Computed values

crystal & symmetry & measured & theory & volume [Å³/atom] \\
\hline
germanium monophosphide (GeP) & P$\bar{3}$m1 & GeP (C2/m): volume = 20.75 Å³/atom (90 K, diffraction) & r2SCAN+rVV10 & 19.6 \\